Computed values

compound & space group & functional & remark & volume [Å³/atom] & experiment \\
\hline
Rb$_2$PbSnGeSe$_4$ & Cm, No. 8 & r2SCAN & - & 31.4 & - \\
KRbZrCl4Br2 & I-4 & r2SCAN & - & 30.9 & - \\
CaRuGa$_2$ & R$\bar{3}$m, No. 166 & r2SCAN & - & 20.1 & - \\
TaVMnOs & I4/mmm, No. 139 & r2SCAN & - & 13.9 & - \\
ThCr2Si2-type HoFe2Si2 & - & r2SCAN & doubtful: it relaxed to a cell whose proportions differ from the given one's by over 8% & 15.4 & - \\
AgHg$_2$InSeS$_3$ & Cm, No. 8 & PET-MAD-S 1.6 (machine-learned potential) & - & 26.1 & - \\
Zr$_3$SeS & Cmcm, No. 63 & PET-MAD-S 1.6 (machine-learned potential) & - & 21.2 & - \\
ScHfAg & Pnma, No. 62 & r2SCAN & - & 20.8 & - \\
K2Na3LiNi2O4 & C222 & HISS & - & 15.4 & - \\
Rb$_5$CuBi$_2$ & R$\bar{3}$m, No. 166 & r2SCAN & - & 42.0 & - \\
rock-salt VN & Fm$\bar{3}$m, No. 225 & r2SCAN+D3(BJ) & - & 8.5 & volume 8.82 Å³/atom (293 K, diffraction) \\
Hf$_5$Ru$_4$In & P4/mmm, No. 123 & r2SCAN & - & 17.9 & - \\